{"compound": "GeSiO4", "space_group": "P63, No. 173", "method": "PET-OMat-S (machine-learned potential)", "atomic volume [Å^3/atom]": 17.0}
{"compound": "Cd2SSe", "space_group": "P4/mmm, No. 123", "method": "DFT-PBEsol", "atomic volume [Å^3/atom]": 21.1}
{"compound": "HfZr4CN4", "space_group": "R-3m, No. 166", "system": "(11-20) in-plane biaxial strain of +3%", "method": "DFT (LDA)", "density of states N(E) averaged over approximately E_F ± 0.2 eV [states/eV per atom]": 0.303, "strain energy E_s [meV/atom]": 33.75, "mean biaxial stress (tension positive) [GPa]": 15.06}
{"compound": "delta-Pd2Al3", "space_group": "P-3m1", "method": "PET-OMat-S (machine-learned potential)", "atomic volume [Å^3/atom]": 16.3}
{"compound": "TaRe2", "space_group": "I4/mmm, No. 139", "method": "PET-OMat-S (machine-learned potential)", "atomic volume [Å^3/atom]": 16.0}
{"compound": "zhangpeishanite (BaFCl)", "system": "at a pressure of 4.5 GPa", "method": "DFT-PBEsol", "atomic volume [Å^3/atom]": 20.8, "observed": "BaFCl (P4/nmm) at ambient pressure: volume 23.56 Å³/atom (diffraction)"}
{"compound": "Co5Ge2Si3", "space_group": "P4/mmm", "system": "+0.75% biaxial strain in the (001) plane", "method": "DFT-PBEsol", "atomic volume [Å^3/atom]": 11.1}
{"compound": "GaAlO3", "space_group": "R3", "method": "DFT-PBEsol", "atomic volume [Å^3/atom]": 9.1}